Computed values

Task: estimate the PBEsol result for In3PAsSb (Cm) (-1.2% biaxial strain in the (001) plane).
Answer: mean atomic volume 29.5 Å³ per atom

Task: estimate the PBE+D3(BJ) result for NbReS2Se2 (No. 187).
Answer: mass per unit volume 7.243 g cm⁻³, mean nearest-neighbor separation 2.489 angstrom, cell parameter a 3.323 angstrom, cell length c 12.02 angstrom and Nb-site bond length averaged over the 6 nearest neighbours 2.575 angstrom

Task: estimate the PBEsol result for chalcopyrite CGSe (-0.5% uniaxial strain parallel to [110]) (remark: doubtful: the gap is so narrow that the bands may be crossed or inverted).
Answer: calculated Eg^dir 0.136 eV
When unstrained CuGaSe2 (chalcopyrite, I-42d) is measured, the band gap is 1.7 eV (298 K).

Q: What does optB88-vdW give for CoCu (P4/nmm) (remark: doubtful: it includes the strain energy of another functional's geometry)?
A: The ΔEf is 0.09 eV atom⁻¹.

Task: estimate the PET-MAD-S 1.6 (machine-learned potential) result for ordered HfS1.75Se0.25 (No. 160).
Answer: mean atomic volume 23.5 Å³ per atom

Q: What does r2SCAN give for β-Zr2N2S (+1.5% uniaxial strain parallel to [1-100])?
A: The lowest optical-branch frequency at the BZ center (negative for an imaginary mode) is 67.43 cm⁻¹, the ε∞ (isotropic average) is 8.571 and the long-wavelength index of refraction (isotropic average) is 2.928.

Task: estimate the revPBE result for cubic calcium zirconium trioxide (No. 221).
Answer: calculated VBM–CBM gap 3.34 eV

Q: What does MACE-MPA-0 (machine-learned potential) give for CoNiSi4 (No. 123)?
A: The ΔEf is -0.45 eV atom⁻¹.

Task: estimate the PBEsol result for Sr2TiSnO6 (No. 123) (P4/mmm-type order, 67% pairs of dissimilar atoms).
Answer: mean atomic volume 12.6 Å³ per atom

Q: What does optB86b-vdW give for VTi3Si8 (No. 38) (at the lattice parameters of HfTi3Si8)?
A: The density of states within about 0.4 eV of the Fermi energy is 0.450 states/eV per atom.

Task: estimate the PET-MAD-S 1.6 (machine-learned potential) result for InGaAl2Se6 (No. 146) (remark: without LO-TO splitting).
Answer: highest-frequency Γ mode without LO–TO splitting 303 cm⁻¹

Task: estimate the PBE result for ZrPCl (No. 156).
Answer: average electron effective mass 1.13 m₀

Task: estimate the PET-OMat-S (machine-learned potential) result for Ge5SSeTe3 (No. 8) (+3% uniaxial strain parallel to [010]).
Answer: strain energy per atom 3.398 meV atom⁻¹ and uniaxial stress (+ tensile, − compressive) 1.425 GPa

Task: estimate the LAK result for fcc cobalt metal.
Answer: N(EF) 0.624 states/eV per atom, avg. Fermi velocity vF 5.427 10⁵ m/s, spin polarization near EF -60.51 %, GH 93.96 GPa, Hill Young's modulus EH 240.8 GPa and elastic tensor component C11 241.3 GPa
Experiment gives Co (Fm-3m) a Young's modulus of 199.7 GPa (β (fcc), 298 K) and a C11 of 225 GPa (298 K). Experiment gives Co (P63/mmc) a shear modulus of 75 GPa.

Task: estimate the SevenNet-l3i5+D3(BJ) (machine-learned potential) result for Li2TaNbO6 (No. 5) (+2.4% uniaxial strain parallel to [010]).
Answer: mean atomic volume 12.1 Å³ per atom

Task: estimate the LDA result for Na2Zn2O3 (P43212) (+2% biaxial strain in the (100) plane, other dimensions held).
Answer: hole effective mass mh* harmonically averaged over directions 0.816 m₀

Q: What does PBEsol give for SnPbZr2O6 (No. 123) (remark: doubtful)?
A: The hole effective mass mh* harmonically averaged over directions is 0.422 m₀.

Q: What does AM05 give for TlGaSeTe (No. 127)?
A: The hole effective mass mh* harmonically averaged over directions is 0.442 m₀.

Task: estimate the LDA result for ZrSi5C5Sn (P3).
Answer: density of states within about 0.4 eV of the Fermi energy 0.243 states/eV per atom

Q: What does r2SCAN+rVV10 give for ordered Sn0.1Ge0.6Si0.3 (No. 8)?
A: The average electron effective mass is 0.19 m₀.

Q: What does PBE give for a two-dimensional crystal of gallium(III) iodide (GaI3)?
A: The calculated VBM–CBM gap is 1.42 eV.

Q: What does PBE+D3(BJ) give for SiSSe (P3m1) (on the lattice of GeSSe)?
A: The calculated VBM–CBM gap is 0.59 eV.

Q: What does GLLB-SC give for dialuminum triselenide (Al2Se3) (No. 146) (remark: doubtful)?
A: The hole effective mass mh* harmonically averaged over directions is 1.367 m₀.

Q: What does r2SCAN give for Zr2TiGeO8 (No. 8) (-3.6% biaxial strain parallel to (010)) (remark: doubtful)?
A: The average electron effective mass is 4.67 m₀.